Simulation summary

In the lab, unstrained C13H10N4O5 (C2) shows a volume of 9.89 Å³/atom (120 K, diffraction). rVV10 gives C13H10N4O5 (C2) (+3% biaxial strain in the (010) plane) a volume of 10.0 Å3/atom.
Experimentally, Ba2ZrO4 (I4/mmm) has a volume of 17.16 Å³/atom (diffraction). PBEsol gives K2NiF4-type Ba2ZrO4 a volume of 16.6 Å3/atom.
PBEsol predicts that CaMgCo4 (F-43m) (+0.75% uniaxial strain along [001]) has a volume of 13.9 Å3/atom.
MACE-MPA-0 (machine-learned potential) gives Ru3Cu2Co2 (C2/m) a volume of 12.6 Å3/atom.
r2SCAN gives CmPt2 (Fd-3m) (at 6 GPa) a volume of 18.5 Å3/atom.
PET-OMat-S (machine-learned potential) gives ZrMnPt2 (Pmmm) (-0.5% biaxial strain in the (001) plane) (remark: not the ground state) a volume of 15.9 Å3/atom.
r²SCAN+rVV10 gives BaSrScFeO6 (F-43m) (remark: not the ground state) a volume of 12.2 Å3/atom.
rev-vdW-DF2 gives Mo3S2Te4 (P3m1) (at 4.5 GPa) a volume of 21.4 Å3/atom.
PET-OMAD-S (machine-learned potential) predicts that Cs6BiSbSe6 (R3m) has a volume of 39.3 Å3/atom.
When unstrained CdO (Fm-3m) is measured, the volume is 12.94 Å³/atom (diffraction). PBEsol gives wurtzite cadmium oxide (+2% uniaxial strain along [11-20]) a volume of 16.2 Å3/atom.
SG4 predicts that Mg4Ta4FeRu3Ni4 (P-43m) has a volume of 14.1 Å3/atom.
PBEsol predicts that CuAgGeS3 (Cm) (-1.5% biaxial strain in the (001) plane) has a volume of 19.4 Å3/atom.